Calculated properties

crystal & symmetry & functional & result & experiment \\
\hline
WZ InAs & - & GGA-PBEsol & mean atomic volume 28.3 Å³ per atom & InAs (F-43m): volume = 27.79 Å³/atom (diffraction) \\
Ta2WN3 & R32 & DFT-LDA & mean atomic volume 10.2 Å³ per atom & - \\
alpha-PbO2-type MgF2 & - & PBE0@PBE & calculated VBM–CBM gap 10.07 eV & MgF2 (P42/mnm): band gap = 12.4 eV (reflectance) \\
WCoPtNi & Pmmm & GGA-PBEsol & N(E) within ~0.2 eV of E_F 1.318 states/eV per atom; Fermi velocity averaged over the Fermi surface 2.241 10⁵ m/s & - \\